First-principles data

cubic barium metastannate (lattice fixed to that of PbSnO3) was studied in GW (G0W0 from PBE), where its calculated VBM–CBM gap equals 2.10 eV. Experiment gives unstrained BaSnO3 (cubic perovskite, Pm-3m) a band gap of 3.17 eV (single crystal, 5 K, optical absorption).
K4CrPtF12 (R-3m) (+0.5% biaxial strain in the (0001) plane) was studied in PBE, where its relative change in the (0001) interplanar spacing equals -0.452 %.
HfZr2SnO8 (I-42m) was studied in TASK, where its average electron effective mass equals 0.93 mₑ.
Within PBEsol, ThTi2O6 (C2/m) is found to have a hole conductivity effective mass (directional harmonic mean) of 1.263 mₑ.
delta1-molybdenum mononitride (ε_biax = +3% in the (0001) plane) was studied in LDA, where its D(E) averaged from about 0.2 eV below to about 0.2 eV above E_F equals 0.543 states/eV per atom, its Fermi velocity averaged over the Fermi surface equals 6.140 10⁵ m/s, its E_strained − E_unstrained equals 35.94 meV per atom and its half-trace of the in-plane stress tensor (compression negative) equals 19.42 GPa.
Within RPBE, an atomically thin sheet of CaPb3I8 is found to have a calculated E_g^dir of 3.187 eV.
Within PBE, MgZnSSe (#25) is found to have a ΔE_f of -1.03 eV/atom.
Within PBE, InBNSb (#8) is found to have a D(E) averaged from about 0.2 eV below to about 0.2 eV above E_F of 0.432 states/eV per atom and a Fermi velocity averaged over the Fermi surface of 5.494 10⁵ m/s.
HfWTi2Si4 (Pm) was studied in BLYP (remark: doubtful: it includes the strain energy of another functional's geometry), where its ΔE_f equals -0.29 eV/atom.
Within PW91, HfZrTi2O8 (#21) (ε_biax = +1.5% in the (001) plane) (remark: doubtful) is found to have a hole conductivity effective mass (directional harmonic mean) of 3.008 mₑ.
Within PBE, Fe2PtNi (P2/m) (+3% uniaxial strain along [010]) is found to have a longest Ni bond length in the first coordination shell of 2.743 Å and a mean ε_trans of -0.992 %.
Ru2PS2Br (#4) (ε_biax = +1.5% in the (001) plane) was studied in LDA, where its lattice parameter a equals 5.787 Å, its b equals 5.754 Å, its lattice parameter c equals 5.714 Å, its mass density equals 6.584 g/cc, its average distance from each atom to its closest neighbor equals 2.261 Å and its d_min(Br–first shell) equals 2.464 Å.